formula  space group  case  theory  remark  result
MgNiIr5CdB2  Cmmm  -  HSE06  -  ρ_calc 15.15 g cm⁻³; decomposition energy (negative if stable) 6 meV/atom
ThB2O5  P3121  pH: 7  a Pourbaix diagram (r2SCAN, with tabulated energies of ions and oxides)  -  aqueous decomposition free energy ΔG_pbx at 1.23 V and pH 7 0.09 eV atom⁻¹; atomic fraction lost to dissolution or gas evolution at pH 7 and 1.23 V (excluding O and H) 67 %; PBR based on oxygen-containing solid products (pH 7, 1.23 V) 0.6
CsZr6C4Sb3  R-3m  -  r²SCAN  -  E_surf for the lowest-energy termination of the most easily formed face 0.12 J/m^2; Φ (lowest-energy face, lowest-energy termination) 1.73 eV
HoCuIn  P-62m  -  r²SCAN  -  ρ_calc 9.28 g cm⁻³; decomposition energy (negative if stable) -37 meV/atom; DOS(EF) 0.35 per eV per atom
Nb3IrB4  P-6m2  -  r²SCAN  -  V/N 11.1 Å3/atom
Ba3(O2)4  I4/mmm  -  r²SCAN  -  ρ_calc 4.50 g cm⁻³; decomposition energy (negative if stable) 48 meV/atom; cohesion energy 4.29 eV atom⁻¹
Be2Al3PN6  P31m  -  r²SCAN  -  E_f -1.33 eV atom⁻¹
CuInSiS4  I-4  -  r2SCAN+rVV10  -  incompressibility 53 GPa
FeCo4Al  C2/m  H interstitial  r²SCAN  -  total magnetic moment of the cell with one extra H atom relative to the pristine cell -0.65 μB; decrease in total magnetic moment on adding one H atom 0.65 μB
Ca7Mn16BeAs16  Cm  -  HSE06  -  V/N 22.1 Å3/atom
stibioclaudetite (SbAsO3)  P21/c  -  the RPA on parting layers (on PBEsol's orbitals, with r2SCAN+D4's spacing and relaxation)  -  RPA exfoliation energy 17.3 meV Å⁻²
Li2SiTeS2  Cmc21  (100) surface, against: water  r2SCAN+rVV10  about 0.6 eV more on a face of like energy  semilocal IP 5.61 eV; EA (semi-local DFT) 2.88 eV
(CO2)(TeF6)2  C2/m  -  r²SCAN  -  ε∞ (r2SCAN) 1.99
Hf2N2Te  Immm  -  r²SCAN  -  calculated electronic band gap 1.10 eV
ilmenite CdTiO3  R-3  O vacancy  the study of a defect in HSE06 (on r2SCAN's structures)  -  donor level below the CBM (HSE06) 1.54 eV; HSE06-calculated depth of the deepest anion vacancy defect level, measured from the nearer of the VBM and CBM 1.54 eV
ZrSi3S8  P21  -  r2SCAN+rVV10  -  ρ_calc 2.55 g cm⁻³; decomposition energy (negative if stable) 21 meV/atom; cohesion energy 4.75 eV atom⁻¹